DFT results

Compound  Symmetry  Case  Method  Remark  Result  lab value
Cd₆S₃SeTe₂  P3m1  under biaxial strain of +4.5% in the (0001) plane  Stillinger-Weber (force field)  -  E_strain 34.50 meV per atom; average of the two in-plane principal stresses (tension taken as positive) 4.226 GPa  -
Pd₃Fe  Pm3̄m  using the Co₃Fe cell parameters  PBEsol  -  elastic tensor component C12 606.7 GPa; elastic tensor component C44 299.5 GPa; largest local spin magnetic moment μ_spin 2.743 μB; ν_VRH 0.368; speed of sound (longitudinal, polycrystalline) 7.976 km s⁻¹; transverse wave speed cT in a polycrystalline solid 3.641 km s⁻¹  unstrained Pd3Fe (ordered, Pm-3m): ordered moment 3.1 μB (for Fe)
bixbyite Sc₂O₃  -  sheared by +1.12% between the [001] and [110] axes  PBE  -  E_strain 0.393 meV per atom; shearing stress 0.944 GPa  -
Hf₃Zr₃Si₂O₁₆  C2  -  PBE  -  ΔHf -3.22 eV atom⁻¹  -
SrCaZrTiO₆  P4̄2c  +1% uniaxial strain parallel to [001]  PET-OMAD-S (machine-learned potential)  -  E_strain 1.103 meV per atom; uniaxial stress σ (positive in tension) 2.841 GPa  -
cubic BAs  F4̄3m  sheared by +1.12% between the [001] and [110] axes  GW (G₀W₀@PBE)  -  calculated minimum vertical band gap 3.965 eV  unstrained BAs (F-43m): smallest direct gap 4.12 eV (298 K, ellipsometry)
WMoO6  Imma  +0.5% uniaxial strain along [010]  r²SCAN  -  longest Mo bond length in the first coordination shell 1.905 Å; ⟨ε⊥⟩ -0.118 %  -
2H-MoTe2  P63/mmc  -  r²SCAN+rVV10  without LO-TO splitting  highest optical phonon frequency at Γ 293 cm^-1  highest zone-centre phonon 290 cm⁻¹ (micro-Raman)
PbBiInTe4  I-4m2  -  MACE-MPA-0 (machine-learned potential)  without LO-TO splitting  highest optical phonon frequency at Γ 143 cm^-1  -
ordered In₀.₇₅Ga₀.₂₅S  P3m1  -  PBE+D3(BJ)  -  cell volume per atom 25.1 Å^3/atom  -
Zr₂Sn₂S₇Se  P3m1  2 GPa  r²SCAN+rVV10  -  cell volume per atom 22.2 Å^3/atom  -
EuSrVO₄  I4mm  -1% uniaxial strain parallel to [100]  PET-OMat-S (machine-learned potential)  -  cell volume per atom 13.5 Å^3/atom  -